First-principles data

| Compound | Symmetry | Case | Functional | Remark | Result | measured |
|---|---|---|---|---|---|---|
| Sc2V3Rh | R-3m | - | DFT (r2SCAN) | - | elastic constant C33 195.2 GPa; elastic constant C44 38.65 GPa; Voigt-Reuss-Hill Poisson ratio ν_VRH 0.426; longitudinal wave velocity of the polycrystalline aggregate 5.400 km s⁻¹; transverse elastic wave velocity in the polycrystal 1.944 km s⁻¹; elastic Debye temperature θD 259.0 K | - |
| C2In2NbZr3 | P3m1 | - | r2SCAN+rVV10 | - | V/N 17.5 Å³ per atom | - |
| InSbTe3 | Cm | - | vdW-DF2 | doubtful: it includes the strain energy of another functional's geometry | energy relative to the Cmc21 ordering 2.128 meV per atom | - |
| Bi2GeSb2Te7 | P-3m1 | - | DFT (LDA) | doubtful: it includes the strain energy of another functional's geometry | enthalpy of formation -0.13 eV per atom | - |
| TiGaBr6 | R-3 | - | SevenNet-0 (machine-learned potential) | - | elastic constant C44 13.26 GPa; Voigt-Reuss-Hill Poisson ratio ν_VRH 0.184; longitudinal wave velocity of the polycrystalline aggregate 2.731 km s⁻¹; transverse elastic wave velocity in the polycrystal 1.699 km s⁻¹; elastic Debye temperature θD 181.3 K | - |
| argutite (GeO2) | - | - | DFT (r2SCAN) | - | calculated energy gap 2.40 eV | band gap 4.6 eV (rutile, single crystal, spectroscopic ellipsometry) |
| ScC3O6H3 | R3m | - | WC | - | calculated lowest direct band-gap energy E_dir 3.516 eV | - |
| Ag2IrMo2Pt3 | Pmm2 | -2% uniaxial strain along [001] | PET-OMat-S (machine-learned potential) | - | V/N 15.6 Å³ per atom | - |
| Br5ClCrCs2 | I4mm | - | PET-OMat-S (machine-learned potential) | - | minimum optical phonon frequency ω_min at the Γ point (imaginary modes negative) 32.67 cm-1 | - |
| Eu2BiSb2 | Immm | at 0.5 GPa | DFT (r2SCAN) | - | N(E) within ~0.2 eV of EF 1.328 states/eV per atom; spin polarisation in the vicinity of the Fermi level 77.20 %; largest on-site spin moment 6.470 μB | - |
| Ba2BiBr | R-3m | - | SCAN+rVV10 | - | enthalpy of formation -1.72 eV per atom | - |
| Sr3Mg4Y | P4/mmm | - | PBEsol+U | - | N(E) within ~0.2 eV of EF 0.929 states/eV per atom | - |